Crystal  Symmetry  System  Theory  Volume per atom [Å³ per atom]  experiment
HfLi2AgAuHg  Pc  2/2 superlattice  r²SCAN  17.9  -
CaNiPdGeSi  P4/nmm  1 + 1 superlattice  r²SCAN  16.6  -
BaSrAu2P2  Pmm2  2 + 2 superlattice  PBEsol  23.7  -
rutile SnO2  -  -  PBEsol  12.2  volume 11.92 Å³/atom (diffraction)
USbAsO6  Cm  1/1 superlattice  HSE06+D3(BJ)  14.0  -
Cr2Ga  I4/mmm  -  PET-OMat-S (machine-learned potential)  12.6  -
MoCrNi  Imma  -  PET-OMat-S (machine-learned potential)  12.6  -
HfZrN  P2/m  -  PBEsol  15.6  -
LaMnGa  P4/nmm  -  SevenNet-l3i5 (machine-learned potential)  22.8  -
delafossite CuScO2  R-3m  -  rigid-ion Morse (force field)  12.7  volume 12.75 Å³/atom (diffraction)
TiGeO4  I41/amd  -  PBEsol  10.5  -
LiYCu2P2  P-3m1  -  AM05  14.5  -